| compound | space group | system | functional | remark | mean atomic volume [Å^3/atom] | measured |
|---|---|---|---|---|---|---|
| Sn2GeSi | Pmm2 | -0.75% biaxial strain in the (001) plane | r2SCAN+D3(BJ) | - | 27.3 | - |
| TiMnRhGe | F-43m | (001) in-plane biaxial strain of -1.6% | LAK | - | 13.4 | - |
| ZrSi2CGe2 | Imm2 | - | BEEF-vdW | - | 19.2 | - |
| SrO2 | C2/c | - | LDA | - | 14.1 | SrO2 (I4/mmm): volume = 13.76 Å³/atom (diffraction) |
| CGeSi3 | R3m | - | HSE06 | - | 16.4 | - |
| Ag2CdGeSe3Te | Cm | (010) in-plane biaxial strain of +1.6% | HSEsol | - | 27.3 | - |
| Mg2Cd4TeSSe4 | C2/m | (001) in-plane biaxial strain of -2.25% | PBEsol | - | 21.5 | - |
| Ti3VCN3 | P4mm | - | GFN1-xTB (tight binding) | - | 8.8 | - |
| BaPtGa3 | I4mm | - | r2SCAN+D3(BJ) | - | 21.4 | - |
| GeTe2 | Pbcn | - | LDA | - | 28.0 | - |
| CdNi2AuN | P4/mmm | - | HSE06 | - | 13.0 | - |
| SrMgZn4 | P6/mmm | - | PBEsol+D3 | - | 19.4 | - |
| SrAl2H2 | P-3m1 | - | PBEsol | - | 16.0 | volume = 16.75 Å³/atom (diffraction) |
| LaRh2B2C | I4/mmm | - | LDA | - | 12.5 | - |
| Pd3AuSn2 | P-3m1 | - | HISS | - | 17.1 | - |
| In5N2P2As | R3m | (0001) in-plane biaxial strain of +2.4% | HSE06 | - | 22.5 | - |
| K3BiTe4 | I-43m | - | LDA | - | 34.0 | - |
| Cu2GeSSe2 | Imm2 | - | HSEsol | - | 19.9 | - |
| TiNbN2 | Pmm2 | - | PBEsol | - | 10.1 | - |
| PbZn3STe3 | R3m | - | MACE-MPA-0 (machine-learned potential) | - | 30.6 | - |
| wurtzite CdSe | P63mc | - | WC | - | 28.1 | volume = 28.05 Å³/atom (diffraction) |
| CV2 | P-3m1 | - | TM | doubtful: the cell isn't fully relaxed | 10.7 | CV2 (Pbcn): volume = 10.99 Å³/atom (diffraction) |
| Ti4MoPt | P4/mmm | - | HSE03 | - | 15.9 | - |
| CaMgBiH | P4/nmm | - | TPSSh | - | 21.9 | - |